First-principles data

Compound, Symmetry, System, Method, Remark, Result, expt.
BBrN2Sr2, R-3m, -, GLLB-SC, -, calculated energy band gap 5.1 eV, -
Hf2KLaSe6, P4/mmm, -, HSE06, "doubtful: the step to a band edge, which was taken from another method's bands, may not hold here", calculated energy band gap 0.6 eV, -
vanadyl trifluoride, P21/c, under biaxial strain of -0.75% in the (010) plane, PBE+D3(BJ), -, cell volume per atom 14 Å³ per atom, "unstrained VOF3 (P21/c): volume = 13.02 Å³/atom (183 K, diffraction)"
zinc-blende gallium(III) arsenide, -, under biaxial strain of -1.6% in the (001) plane, PET-OMat-S (machine-learned potential), -, cell volume per atom 23 Å³ per atom, unstrained GaAs (F-43m): volume = 22.59 Å³/atom (diffraction)
CuNbO3, R-3c, -, PBE, -, conduction-band effective mass 0.53 m₀, -
BiLa2O6Ru, Fm-3m, -, LDA, -, mass per unit volume 8.089 g/cm^3; nearest-neighbor distance averaged over all atoms 2.159 Å; a-axis lattice constant 8.250 Å; mean Bi-site bond distance (CN = 6) 2.187 Å, -
Al2CLa, P6222, in the LaAl2B lattice, PBE, -, average DOS within approximately ±0.4 eV of the Fermi level 0.419 states/eV per atom, -
GaAl6As6Sb, R3m, -, optB88-vdW, -, calculated energy band gap 0.2 eV, -
C5Si4Sn, Imm2, under biaxial strain of -4.5% in the (001) plane, PBE, -, energy relative to the unstrained structure 60.29 meV atom⁻¹; mean biaxial stress (tension positive) -19.82 GPa, -
monoclinic calcium acetylide-III, -, -, LDA, doubtful: it includes the strain energy of another functional's geometry, enthalpy of formation 0.1 eV per atom, CaC2 (α): formation enthalpy = -59.413 kJ/mol (298 K)
β-MgCl2, P-3m1, +0.5% biaxial strain in the (0001) plane, PET-OMat-S+D3(BJ) (machine-learned potential), -, energy relative to the unstrained structure 0.287 meV atom⁻¹; mean biaxial stress (tension positive) 0.413 GPa, -
As2BaGe, P3m1, -, PBE+D3(BJ), -, mass per unit volume 4.509 g/cm^3; nearest-neighbor distance averaged over all atoms 2.581 Å; a-axis lattice constant 4.270 Å; unit-cell edge length c 8.392 Å; mean Ba-site bond distance (CN = 3) 3.007 Å, -
As3In5P2, Imm2, -, GFN1-xTB (tight binding), -, ΘD (elastic) 207.4 K, -
lithium zinc phosphide, F-43m, -, CHGNet 0.3.0 (machine-learned potential), -, cell volume per atom 16 Å³ per atom, volume = 16.08 Å³/atom (diffraction)
AsBi2In2Y, P-6m2, -, PBE+D3(BJ), -, cell volume per atom 37 Å³ per atom, -
InN6Sc5, P2/m, -2% [010] uniaxial strain, MACE-MPA-0 (machine-learned potential), without LO-TO splitting, maximum zone-center phonon frequency (no LO-TO splitting) 634 cm^-1, -